Ba2La4S5O3 (Cm, no. 8); r2SCAN meta-GGA; mean electronic relative permittivity: 4.513; long-wavelength refractive index (mean over directions): 2.124
SnSiGe2 (Fmm2, no. 42), +3% (010) biaxial strain; r2SCAN meta-GGA; longest distance from Si to its first shell of neighbours: 2.616 Å; strain normal to the (010) plane: -2.593 %
LaInS2 (R-3m, no. 166); WC; lowest optical phonon at the zone centre (negative if imaginary): 57.32 cm⁻¹
SrRhZn (Imma); PET-OMat-S (machine-learned potential) (remark: without LO-TO splitting); top optical phonon: 171 cm⁻¹
HfAg5 (P4/mmm), +1% biaxial strain in the (001) plane; HSE06 hybrid DFT (remark: without LO-TO splitting); top optical phonon: 154 cm⁻¹
Hg3ZnS4 (Amm2, no. 38), at a pressure of 2 GPa; DFT (PBEsol); volume: 23.0 Å³ per atom
Y3AlO (Pm-3m); r2SCAN meta-GGA; lattice constant a: 4.719 Å; density: 4.892 g/cm³; mean distance to the nearest neighbour: 2.555 Å; mean distance from Y to its 2 nearest neighbours: 2.360 Å
YRu2GeSi (I4mm, no. 107); MS2; volume: 16.9 Å³ per atom
SbTe5 (P2/m, no. 10); r2SCAN+SOC; volume: 33.5 Å³ per atom
Y4Co4InGa (C2/m, no. 12); r2SCAN meta-GGA; density of states within about 0.4 eV of the Fermi level: 0.786 states/eV per atom; spin polarisation near the Fermi level: -30.82 %; highest zone-centre vibration of the computed cell: 230.8 cm⁻¹; largest spin moment on one atom: 1.375 μB; energy of mixing from Y2Co2Ga and Y2Co2In in the Immm structure: -9.428 meV/atom
ZrTaFe2 (P4/mmm, no. 123); r2SCAN meta-GGA; density: 10.42 g/cm³; mean distance to the nearest neighbour: 2.676 Å; lattice constant a: 3.108 Å; lattice constant c: 6.336 Å; mean distance from the Fe site to its 14 nearest neighbours: 2.889 Å
wurtzite CdTe, under +4.5% shear between [11-20] and [1-100]; DFT-LDA (remark: without LO-TO splitting); top optical phonon: 160 cm⁻¹ [lab value: unstrained CdTe (F-43m): highest zone-centre phonon 141 cm⁻¹ (Raman scattering)]